Q: What does DFT-LDA give for β-brass (CuZn)?
A: The density of states within about 0.2 eV of the Fermi level is 0.231 states/eV per atom and the mean Fermi velocity is 13.27 10⁵ m/s.

Q: What does GGA-PBEsol give for Ta2Mo4C3 [Cm]?
A: The density of states within about 0.2 eV of the Fermi level is 0.420 states/eV per atom and the energy relative to the C2/m order with 50% unlike pairs is -4.955 meV/atom.

Task: estimate the r²SCAN result for FeCo2Ga4 [I4/mmm, #139] (biaxially strained by +1.2% in the (001) plane) (remark: doubtful).
Answer: density of states within about 0.2 eV of the Fermi level 0.297 states/eV per atom, spin polarisation near the Fermi level -62.81 % and largest spin moment on one atom 1.829 μB

Task: estimate the DFT-LDA result for HfCr3Al2C2 [P3m1].
Answer: density of states within about 0.2 eV of the Fermi level 0.633 states/eV per atom

Q: What does OFR2 give for TiZr2Se3Te2S [Cm, #8] (constrained to the HfZr2Se3Te2S lattice)?
A: The density of states within about 0.2 eV of the Fermi level is 0.214 states/eV per atom.

Q: What does GAM give for Pb4HgSe5 [I4/mmm, #139]?
A: The density of states within about 0.2 eV of the Fermi level is 0.097 states/eV per atom.

Q: What does GGA-PBEsol give for Pt2CoNiAl6 [Pm] (+4.5% biaxial strain in the (001) plane, other dimensions held)?
A: The density of states within about 0.2 eV of the Fermi level is 0.340 states/eV per atom, the energy relative to the unstrained cell is 60.18 meV/atom and the mean in-plane stress, positive in tension is 13.17 GPa.

Task: estimate the r2SCAN+rVV10 result for Ca2Co3Cd [R-3m].
Answer: density of states within about 0.2 eV of the Fermi level 0.503 states/eV per atom, spin polarisation near the Fermi level -26.74 %, shear modulus (Hill average) 32.09 GPa, Young's modulus (Hill average) 83.85 GPa, elastic constant C11 133.7 GPa and elastic constant C12 57.02 GPa

Task: estimate the r2SCAN+rVV10 result for Pd5AgSe [P4/mmm, #123].
Answer: density of states within about 0.2 eV of the Fermi level 0.441 states/eV per atom

Q: What does DFT-LDA give for AlB2-type TaB2 [P6/mmm, #191]?
A: The density of states within about 0.2 eV of the Fermi level is 0.331 states/eV per atom and the mean Fermi velocity is 8.827 10⁵ m/s.

Task: estimate the r²SCAN result for TiCo4Ge3 [I4/mmm, #139] (biaxially strained by +2.4% in the (001) plane, cell otherwise fixed).
Answer: density of states within about 0.2 eV of the Fermi level 0.236 states/eV per atom, spin polarisation near the Fermi level 65.83 % and largest spin moment on one atom 1.086 μB

Q: What does r2SCAN+D3(BJ)-ATM give for Sc4Pd3Au [Pm, #6]?
A: The density of states within about 0.2 eV of the Fermi level is 0.621 states/eV per atom.

Q: What does DFT-LDA give for ZrTiTe4 [P2/m, #10] (-1% [001] uniaxial strain) (remark: doubtful)?
A: The density of states within about 0.2 eV of the Fermi level is 0.379 states/eV per atom.

Q: What does OFR2 give for TiCo3Pt5 [Imm2]?
A: The density of states within about 0.2 eV of the Fermi level is 0.821 states/eV per atom, the spin polarisation near the Fermi level is -40.56 % and the largest spin moment on one atom is 1.839 μB.

Task: estimate the DFT-LDA result for Li [Fm-3m, #225].
Answer: density of states within about 0.2 eV of the Fermi level 0.488 states/eV per atom, mean Fermi velocity 7.860 10⁵ m/s, shear modulus (Hill average) 7.12 GPa, Young's modulus (Hill average) 18.61 GPa, energy relative to the bcc structure -4.76 meV/atom and Poisson's ratio (Hill average) 0.308
In the lab, Li (Im-3m) shows a Poisson's ratio of 0.346 (Voigt-Reuss-Hill average of measured elastic constants). In the lab, Li (bcc, Im-3m) shows a shear modulus of 4.3 GPa and a Young's modulus of 11.7 GPa.

Q: What does GGA-PBEsol give for YPd6Sb [P4/mmm] (+2.4% uniaxial strain along [001])?
A: The density of states within about 0.2 eV of the Fermi level is 0.369 states/eV per atom, the energy relative to the unstrained cell is 3.889 meV/atom and the uniaxial stress, positive in tension is 3.228 GPa.

Q: What does WC give for Cd2WNbN4 [P-6m2, #187] (at 10 GPa)?
A: The density of states within about 0.2 eV of the Fermi level is 0.346 states/eV per atom.

Task: estimate the r2SCAN+rVV10 result for Zr6RuRh [I4/mmm] (-1.2% biaxial strain in the (001) plane).
Answer: density of states within about 0.2 eV of the Fermi level 0.894 states/eV per atom, energy relative to the unstrained cell 3.861 meV/atom and mean in-plane stress, positive in tension -2.423 GPa

Q: What does PBEsol+D3(BJ) give for Au5In2Sn2 [P-3m1]?
A: The density of states within about 0.2 eV of the Fermi level is 0.309 states/eV per atom.

Task: estimate the BEEF-vdW result for Sn3SiC6 [R3m, #160].
Answer: density of states within about 0.2 eV of the Fermi level 0.221 states/eV per atom

Q: What does r2SCAN+SOC give for cubic Laves phase ScIr2 (constrained to the UIr2 lattice)?
A: The density of states within about 0.2 eV of the Fermi level is 0.723 states/eV per atom.

Task: estimate the DFT-LDA result for TaRuCoGa [F-43m, #216] (biaxially strained by -2% in the (111) plane).
Answer: density of states within about 0.2 eV of the Fermi level 0.753 states/eV per atom, mean Fermi velocity 2.451 10⁵ m/s, spin polarisation near the Fermi level 18.31 %, largest spin moment on one atom 0.472 μB, magnetocrystalline anisotropy (positive for an easy axis) -0.003 meV/atom and magnetocrystalline anisotropy per volume (positive for an easy axis) -0.038 MJ/m³

Q: What does LAK give for Mg2PdAl [P4/mmm, #123] (-1.2% [100] uniaxial strain)?
A: The density of states within about 0.2 eV of the Fermi level is 0.323 states/eV per atom, the mean Fermi velocity is 9.415 10⁵ m/s, the energy relative to the unstrained cell is 0.304 meV/atom and the uniaxial stress, positive in tension is -0.361 GPa.

Task: estimate the r2SCAN+D3(BJ)-ATM+SOC result for PtCu5Al4 [P3m1, #156] (remark: doubtful).
Answer: density of states within about 0.2 eV of the Fermi level 0.290 states/eV per atom

Task: estimate the DFT-LDA result for Ca4Zn2N2BiSb [P4/mmm].
Answer: density of states within about 0.2 eV of the Fermi level 0.118 states/eV per atom

Q: What does mBEEF give for NbPt [Pmma, #51] (+4.5% [001]/[100] shear strain)?
A: The density of states within about 0.2 eV of the Fermi level is 0.842 states/eV per atom and the mean Fermi velocity is 3.952 10⁵ m/s.

Task: estimate the GGA-PBEsol result for TiRu7 [Fm-3m, #225].
Answer: density of states within about 0.2 eV of the Fermi level 1.067 states/eV per atom

Q: What does HSE give for Ca2Ti2O5 [P4/mmm, #123]?
A: The density of states within about 0.2 eV of the Fermi level is 0.112 states/eV per atom, the shear modulus (Hill average) is 71.42 GPa, the Young's modulus (Hill average) is 186.1 GPa, the elastic constant C11 is 347.6 GPa, the elastic constant C12 is 167.4 GPa and the elastic constant C13 is 75.26 GPa.

Task: estimate the r²SCAN result for rhombohedral LaFeO3 [R-3c, #167] (ε = +2% along [11-20], all other strain components zero) (remark: doubtful: the cells may differ in a second way, such as a distortion that only some of them made, so their differences needn't come from the stated change).
Answer: density of states within about 0.2 eV of the Fermi level 0.122 states/eV per atom, spin polarisation near the Fermi level -20.72 % and energy relative to the unstrained cell 4.058 meV/atom

Q: What does r²SCAN give for V7Rh [I4/mmm] (-3% biaxial strain in the (001) plane) (remark: doubtful: the average over energy may be far from the value at the Fermi level itself, and can even change the other way)?
A: The density of states within about 0.2 eV of the Fermi level is 0.813 states/eV per atom.

Task: estimate the WC result for Pt3HgIn2 [P4/mmm, #123].
Answer: density of states within about 0.2 eV of the Fermi level 0.453 states/eV per atom

Q: What does GGA-PBEsol give for NbCoGa [P-62m, #189]?
A: The density of states within about 0.2 eV of the Fermi level is 0.614 states/eV per atom.